Crystal	Space group	Case	Method	Remark	Result	lab value
cadmium mercury zinc sulfide (Cd2HgZn3S6)	P3m1	(10-10) in-plane biaxial strain of +2%	r²SCAN	without LO-TO splitting	maximum zone-center phonon frequency (no LO-TO splitting) 328 cm-1	-
hafnium tantalum aluminum carbide (Hf3TaAl2C2)	P3m1	-	PET-MAD-S 1.6 (machine-learned potential)	-	C44 124.9 GPa; Hill-averaged Poisson ratio 0.182; aggregate compressional wave velocity VP 5.283 km/s; polycrystalline shear wave velocity 3.292 km/s; Debye temperature derived from elastic moduli 430.4 K	-
GaInPSb	P3m1	-	LDA	-	near-Fermi-level density of states (DOS, window half-width ≈ 0.2 eV) 0.202 states/eV per atom; avg. Fermi velocity vF 3.672 10⁵ m/s	-
TiV2Co6Sn3 intermetallic	Immm	under 8 GPa pressure	r²SCAN	-	cell parameter a 4.177 Å; unit-cell edge length b 5.960 Å; cell parameter along the c axis 12.54 Å; ρ 9.146 g/cm3; mean distance to the closest neighbouring atom 2.557 Å; distance from tin to the closest atom in its first coordination shell 2.553 Å	-
MgCN2 (magnesium cyanamide)	R-3m	under 4 GPa pressure	MACE-MPA-0 (machine-learned potential)	-	volume 11.1 Å3/atom	-
magnesium cadmium zinc sulfide (Mg4CdZnS6)	P2/m	-	HSE	-	theoretical minimum direct band gap 2.794 eV	-
fluorite ceria	-	uniaxially strained by +1.5% along [001]	r²SCAN	-	volume 13.5 Å3/atom	unstrained CeO2 (Fm-3m): volume 13.20 Å³/atom (diffraction)
SrScZn2Ga2 intermetallic	P-3m1	using the SrYZn2Ga2 cell parameters	LDA	-	theoretical band-gap energy 0.00 eV	-
La2SbSe	R-3m	-	GGA-PBEsol	-	bulk resistivity × MFP, directional mean 21.56 10⁻¹⁶ Ω m²; (ρλ)_ab 23.23 10⁻¹⁶ Ω m²; ρ0 × λ (∥ c) 18.85 10⁻¹⁶ Ω m²; Hill-averaged Poisson ratio 0.275; aggregate compressional wave velocity VP 4.150 km/s; polycrystalline shear wave velocity 2.313 km/s	-
zinc hafnium nitride (ZnHfN2)	P3m1	uniaxially strained by +1.5% along [0001]	evGW0@r2SCAN	-	theoretical minimum direct band gap 3.543 eV	-
barium vanadium palladium oxide (BaV2PdO8)	P-3	(11-20) in-plane biaxial strain of +2%	SevenNet-l3i5 (machine-learned potential)	-	E_strain 2.777 meV atom⁻¹; mean in-plane stress (negative in compression) 1.391 GPa	-
MgHfPtZn	F-43m	+1.5% biaxial strain in the (001) plane, other dimensions held	HSE	without LO-TO splitting	maximum zone-center phonon frequency (no LO-TO splitting) 261 cm-1	-
2H-cadmium iodide	-	-	HSE06+BSE	-	exciton binding energy (lowest direct state) 0.539 eV; 589 nm refractive index with excitonic contributions included 2.508	CdI2 (phase not stated): exciton binding energy 0.41 eV (single crystal, metastable exciton X2 near 6 eV, above the fundamental edge, reflectivity), refractive index 2.7 (at 600 nm)
scandium indium sulfide (ScInS2)	R3m	-	r²SCAN	-	theoretical minimum direct band gap 1.745 eV	-
cadmium zinc tin oxide (CdZnSn2O6)	R3	-	r²SCAN	-	directionally averaged hole effective mass (harmonic mean) 2.646 m0	-
chalcopyrite silver aluminum selenide	I-42d	-	MS2	-	theoretical minimum direct band gap 1.657 eV	band gap 2.55 eV